At the PBEsol level, molybdenum tetraboride (Immm, orthorhombic) shows a crystallographic density Dx of 5.517 g/cm^3, a ⟨dNN⟩ of 1.859 Å, a lattice parameter along the a axis of 2.941 Å, a length of lattice vector b of 4.949 Å, a lattice parameter c of 5.757 Å and an average Mo-site bond length (12 nearest neighbors) of 2.270 Å. Measurements on MoB4 (hexagonal) find a density of 6.18 g/cm³ (theoretical density).
At the GLLB-SC level, Cd4Mg2SeTe5 (Pmm2, orthorhombic) shows a theoretical min. direct gap of 2.139 eV.
According to PBE, Li6PBi (P-6m2, hexagonal) (+1.5% biaxial strain in the (0001) plane) has a lattice parameter along the a axis of 4.611 Å, a lattice parameter c of 8.059 Å, a crystallographic density Dx of 3.151 g/cm^3, a ⟨dNN⟩ of 2.580 Å, a minimum distance from P to its nearest neighbors of 2.565 Å and a largest P–ligand distance in the first coordination shell of 2.937 Å.
According to PBEsol, hcp osmium (remark: doubtful) has a density of states within about 0.2 eV of the Fermi energy of 0.571 states/eV per atom.
According to MACE-MPA-0 (machine-learned potential), Zr3NbN4 (P4/mmm) has an average volume per atom of 12.0 Å^3/atom.
According to PBEsol, TiHfMgO5 (Amm2, orthorhombic) (-1% biaxial strain in the (100) plane) has an average volume per atom of 12.1 Å^3/atom.
According to Tersoff (force field), 24R-carborundum (+2.4% biaxial strain in the (0001) plane) has an average volume per atom of 10.2 Å^3/atom. In the lab, unstrained SiC (24-layer polytype, R3m) shows a volume of 10.37 Å³/atom (diffraction).
At the PBE level, indium(II) selenide (P63/mmc, hexagonal) shows a density of states within about 0.2 eV of the Fermi energy of 0.348 states/eV per atom, an average Fermi velocity of 7.300 10⁵ m/s and an E − E(I4/mcm) of 33.09 meV atom⁻¹.
According to GW (G0W0 from PBE), CuPt-ordered GaAlAs2 (R3m) has a theoretical band-gap energy of 1.48 eV.
At the PBE0@PBE level, cassiterite (tin(IV) oxide) (at 4 GPa) shows a theoretical min. direct gap of 3.670 eV. Experimentally, SnO2 (rutile, P42/mnm) at ambient pressure has a band gap of 3.7 eV (0 K).
According to PBEsol, hafnium silicon selenide (P4/nmm, tetragonal) (-1% biaxial strain in the (001) plane) has a perpendicular strain ε⊥ along the (001) normal of 1.013 %.
At the PBE level, Zn2SeTe (P3m1, trigonal) (-3.6% uniaxial strain along [0001]) shows a hole conductivity effective mass (directional harmonic mean) of 0.252 m0, a strain-induced change in total energy of 9.660 meV atom⁻¹ and a uniaxial stress (tension positive) of -3.133 GPa.
According to PBE, CdZn3S3Se (Amm2, orthorhombic) has a lattice parameter along the a axis of 3.963 Å, a length of lattice vector b of 8.003 Å, a lattice parameter c of 11.30 Å, a crystallographic density Dx of 4.483 g/cm^3 and a ⟨dNN⟩ of 2.413 Å.
At the WC level, copper shows an average volume per atom of 11.2 Å^3/atom. Experiment gives it a volume of 11.50 Å³/atom (diffraction).
According to r2SCAN, AlGa2As3 (Imm2, orthorhombic) has an average volume per atom of 22.8 Å^3/atom.
At the rSCAN level, a sheet of VReS2Se2 (remark: doubtful: it includes the strain energy of another functional's geometry) shows a ΔEf of -0.77 eV per atom.